high tridymite (silicon dioxide) / PET-MAD-S 1.6 (machine-learned potential) / volume 16.9 Å³ per atom [measured: volume 15.23 Å³/atom (diffraction)]